How well do first-principles methods describe ZnAu2(CN)8·8H2O (P-1)?

### Volume
| source | value | notes |
|---|---|---|
| r2SCAN+rVV10 | 11.82 Å³/atom | calculated |
| expt. | 12.58 Å³/atom | 293 K, diffraction |